Task: estimate the PET-OMAD-S+D3(BJ) (machine-learned potential) result for Bi2As2SeTe5 [P2/m, No. 10].
Answer: bulk modulus 47 GPa

Task: estimate the PET-MAD-S 1.6 (machine-learned potential) result for double perovskite barium magnesium tungstate.
Answer: bulk modulus 128 GPa
Experimentally, it has a bulk modulus of 137 GPa (powder, high-pressure equation of state).

Q: What does EAM (force field) give for the Fe-Pd-Co-Ni compound FePd2Co3Ni3 [P31m, No. 157]?
A: The bulk modulus is 158 GPa.

Q: What does MACE-MPA-0 (machine-learned potential) give for Li2GaAlO4 (lithium gallium aluminum oxide) [C2221, No. 20]?
A: The bulk modulus is 89 GPa.

Q: What does PET-MAD-S 1.6+D3(BJ) (machine-learned potential) give for InGaS2 [P3m1]?
A: The bulk modulus is 36 GPa.

Task: estimate the Stillinger-Weber (force field) result for Zn4SSeTe2 [Cm, No. 8].
Answer: bulk modulus 82 GPa

Q: What does MACE-MPA-0 (machine-learned potential) give for AgFeAs (silver iron arsenide) [P4/nmm, No. 129]?
A: The bulk modulus is 110 GPa.

Task: estimate the PET-OMAD-S (machine-learned potential) result for Ga2Te2S [Cc, No. 9].
Answer: bulk modulus 25 GPa

Task: estimate the DFT-r2SCAN result for Cd3ZnS2Te2 [Cmm2].
Answer: bulk modulus 51 GPa

Task: estimate the PET-MAD-S 1.6 (machine-learned potential) result for Sr4H3F5 [P-43m, No. 215].
Answer: bulk modulus 59 GPa

Q: What does DFT-PBE give for YNbO4 [P21]?
A: The bulk modulus is 134 GPa.

Q: What does MACE-MPA-0 (machine-learned potential) give for Al2Ga2GeO8 [C2/m, No. 12]?
A: The bulk modulus is 154 GPa.